Calculated properties

[HSE06] Ca₂Sn₃O₈ (C2/m): calculated E_g^dir = 4.18 eV, calculated electronic band gap E_g with SOC included = 4.16 eV
[HSE06] Ge₅Te₃SeS (R3m): calculated E_g^dir = 0.93 eV
[r²SCAN+U] Zr₂TiO₃ (P6̄2m): calculated E_g^dir = 0.58 eV
[r²SCANh] Zn₂MnF₆ (C2/m): calculated E_g^dir = 3.78 eV, mass density = 4.42 g/cm³, energy relative to competing phases = 37 meV/atom
[HSE06] Y₃AgCuAuTe₆ (P3): calculated E_g^dir = 1.84 eV, mass density = 6.37 g/cm³, energy relative to competing phases = 39 meV/atom
[HSE06] Cs₂Cd₃SnSe₆ (C2/c): calculated E_g^dir = 1.96 eV
[r2SCAN] Cs₄Hf₃O₇(O₂) (P1̄): calculated E_g^dir = 3.81 eV
[HSE06] Li₃Ti₃VPt₄In₄ (R3m): calculated E_g^dir = 0.76 eV
[HSE06] GaAlSiO4 (R3c): calculated E_g^dir = 4.51 eV
[HSE06] RbLuF₄ (P2₁/c): calculated E_g^dir = 8.79 eV
[HSE06] GaSiAsSe (C2/m): calculated E_g^dir = 1.81 eV
[HSE06] Cu₂HgSiSe₄ (I4̄2m): calculated E_g^dir = 0.93 eV
[HSE06] Pb₂HfTiO₆ (R3m): calculated E_g^dir = 3.95 eV, calculated electronic band gap E_g with SOC included = 3.68 eV, mass density = 9.19 g/cm³, energy relative to competing phases = 39 meV/atom
[HSE06] Cs₄Hg₃Zn₃Si₂Se₁₂ (C2/c): calculated E_g^dir = 2.24 eV
[HSE06] BaCaYInTe₄ (P2/m): calculated E_g^dir = 1.82 eV
[r²SCAN+rVV10] HfS3 (P21/m): calculated E_g^dir = 1.50 eV [experimental value: HfS3 (monoclinic ZrSe3-type, P21/m): smallest direct gap = 2.3 eV (nanostructure, UV-vis-NIR absorption)]